According to PET-OMat-S+D3(BJ) (machine-learned potential), rock-salt NaF (Fm-3m, cubic) has a volume of 12.3 Å^3/atom. When NaF (Fm-3m) is measured, the volume is 12.49 Å³/atom (341 K, diffraction). At the HSE12s level, BaPdCuGa (R3m, rhombohedral) shows a lowest zone-center optical phonon frequency (negative if imaginary) of 44.39 cm-1. At the vdW-DF2 level, CdPbSe2 (P4/mmm) shows a near-Fermi-level density of states (DOS, window half-width ≈ 0.2 eV) of 0.212 states/eV per atom, a Fermi velocity averaged over the Fermi surface of 4.694 10⁵ m/s, a Hill shear modulus of 22.93 GPa, a VRH Young's modulus of 58.92 GPa, an elastic constant C11 of 75.85 GPa and an elastic constant C12 of 40.60 GPa. According to rSCAN, ordered Sc0.75Al0.25N (Pm-3m, cubic) (+3% biaxial strain in the (001) plane) has a volume of 11.2 Å^3/atom. At the SevenNet-l3i5+D3(BJ) (machine-learned potential) level, ordered Cs0.5Rb1.5Se (P-4m2, tetragonal) shows a volume of 44.2 Å^3/atom. According to r2SCAN, Pd4Zn2InSn (P4/mmm, tetragonal) has a heat of formation of -0.52 eV/atom. According to TM, HfZr3C (Pm-3m) has a volume of 19.4 Å^3/atom. According to r2SCAN+D3(BJ), 1T-TiSe2 (+1.2% uniaxial strain along [11-20]) has a lattice constant a of 3.539 angstrom, a c-axis length of 6.019 angstrom, a density of 5.199 g/cc, a mean nearest-neighbour distance of 2.542 angstrom, a minimum first-shell coordination distance d_min of Ti of 2.542 angstrom and a distance from Ti to its farthest first-shell neighbor of 2.552 angstrom. Experimentally, unstrained TiSe2 (hexagonal, P-3m1) has a density of 5.26 g/cm³. Experimentally, unstrained TiSe2 (octahedral, P-3m1) has a = 3.535, c = 6.004 Å. At the MACE-MPA-0 (machine-learned potential) level, EuFeCoP2 (I-4m2, tetragonal) shows a heat of formation of -0.92 eV/atom. According to PET-MAD-S 1.6 (machine-learned potential), ordered Cs0.5Rb0.5Br (P-6m2, hexagonal) has a volume of 44.9 Å^3/atom. At the SevenNet-l3i5 (machine-learned potential) level, NaMgCuF6 (P312, trigonal) shows a lowest zone-center optical phonon frequency (negative if imaginary) of 124.7 cm-1. According to LDA, Sc3NiCu2 (Cmmm, orthorhombic) (+3% biaxial strain in the (001) plane) has a computed band gap of 0.00 eV. According to HSE06, TlBiS2 (R-3m, rhombohedral) (at 2 GPa) has a computed minimum direct band gap of 0.735 eV. In experiments on TlBiS2 (R-3m) at ambient pressure, the band gap is 0.4 eV. According to r2SCAN, NbCoSi (F-43m, cubic) has a volume of 14.6 Å^3/atom. According to WC, ordered Ga0.75Al0.25Sb (P-43m, cubic) has a computed minimum direct band gap of 0.295 eV. At the rev-vdW-DF2 level, In3Sn (Pmmn) (remark: doubtful) shows a near-Fermi-level density of states (DOS, window half-width ≈ 0.2 eV) of 0.449 states/eV per atom. According to PBEsol, rock-salt HfC (+1% biaxial strain in the (111) plane) has a near-Fermi-level density of states (DOS, window half-width ≈ 0.2 eV) of 0.145 states/eV per atom, a strain energy per atom of 4.031 meV atom⁻¹ and a ⟨σ∥⟩ (tension positive) of 5.256 GPa. According to PET-MAD-S 1.6 (machine-learned potential), Nb2GaC MAX phase (-1.2% biaxial strain in the (11-20) plane) has a strain energy per atom of 4.559 meV atom⁻¹ and a ⟨σ∥⟩ (tension positive) of -4.110 GPa. At the SG4 level, CaAg2Zn2 (I4/mmm, tetragonal) (remark: without LO-TO splitting) shows a highest optical phonon frequency at Γ of 217 cm-1. At the r2SCAN+SOC level, Fr4Br3I (Cmmm) shows an electron band mass of 0.34 m_e. At the r2SCAN level, NiCoGa2 (P4/mmm) shows a density of 9.086 g/cc, a mean nearest-neighbour distance of 2.481 angstrom, a lattice constant a of 2.740 angstrom, a c-axis length of 6.257 angstrom and an avg. NN distance at the Ni site (12 neighbors) of 2.586 angstrom. At the PBEsol level, Y4InZn (P4/mmm) shows a computed band gap of 0.00 eV. According to SevenNet-0 (machine-learned potential), CrGa4 (Im-3m, cubic) has a heat of formation of -0.13 eV/atom. According to PBEsol, Sr2Au3Sn (R-3m, rhombohedral) has a heat of formation of -0.62 eV/atom.